Simulation summary

NaZnAs [P-6m2] by hybrid DFT (HSE06) → calculated minimum direct band gap 1.07 eV
V3TiLi4O8 [No. 12] by r2SCAN+U → average volume per atom 9 Å³/atom
NaBa4CuO10C2 [No. 121] by hybrid DFT (HSE06) → average volume per atom 15 Å³/atom
VTl2RbS4 [No. 121] by DFT-PBE → crystallographic density Dx 4.71 g/cm³, ΔE vs. competing phases 7 meV per atom, atomization energy per atom 3.61 eV per atom
MnAs2O6 [No. 162] by PBEsol+DMFT at 600 K → proportion of states on the magnetic ions at the poorer edge of the DMFT band gap, defined as 0 if the gap is absent or set by a broad band 0.0 %, average long-lived magnetic moment of the Mn atoms from DMFT 4.9 μB
Co3Te8 [No. 148] by DFT (r2SCAN) → formation energy from the elements -0.1 eV per atom
U4ON3 [R-3m] by DFT (r2SCAN) → formation energy from the elements -1.8 eV per atom
Zr2Li7N5 [No. 160] by DFT (r2SCAN) → magnetic moment 0.0 μB per atom
Heusler InMnCu2 by DFT-PBE → average volume per atom 15 Å³/atom; vs measured: volume = 15.02 Å³/atom (diffraction)
InZr [No. 166], NSP calculation by DFT (r2SCAN) → formation energy from the elements -0.3 eV per atom
Na8Pd9Pb3 [C2/m] by DFT (r2SCAN) → crystallographic density Dx 6.69 g/cm³, ΔE vs. competing phases 83 meV per atom, atomization energy per atom 2.87 eV per atom, electronic DOS g(EF) 0.41 per eV per atom
Fe2CoNiSe8 [No. 3] by r2SCAN+rVV10 → formation energy from the elements -0.3 eV per atom
AlSiTe3 [P-31m] by HSEsol → magnetic moment 0.0 μB per atom
Y2NaKTe4 [No. 166] by r2SCAN+rVV10 → crystallographic density Dx 4.72 g/cm³, ΔE vs. competing phases 1 meV per atom, atomization energy per atom 4.22 eV per atom
Cu6NaCsS4 [No. 63] by DFT (r2SCAN) → formation energy from the elements -0.5 eV per atom
FeMn2AsO8 [No. 65] by r2SCAN+U → largest atom-resolved magnetic moment 3.95 μB, μ_0M_s 0.00 T, ferromagnetic stabilization energy relative to the lowest competing magnetic order -27 meV per magnetic atom